DFT results

| compound | symmetry | method | result | lab value |
|---|---|---|---|---|
| copper zinc germanium selenide | Fmm2 | r2SCAN | volume per atom 21.8 Å3/atom | Cu2ZnGeSe4 (I-42m): volume 21.73 Å³/atom (diffraction) |
| IrPt₄Al₅ | P4/mmm | r²SCAN+rVV10 | E_form -0.97 eV atom⁻¹ | - |